{"compound": "In2AlN3", "space_group": "R3", "method": "PET-OMat-S+D3(BJ) (machine-learned potential)", "V/N [A^3/atom]": 13.8}
{"compound": "HfSiO4", "space_group": "Cmmm", "system": "-1.5% axial strain in the [001] direction", "method": "PET-OMat-S (machine-learned potential)", "V/N [A^3/atom]": 10.3, "experiment": "unstrained HfSiO4 (I41/amd): volume = 10.73 Å³/atom (diffraction)"}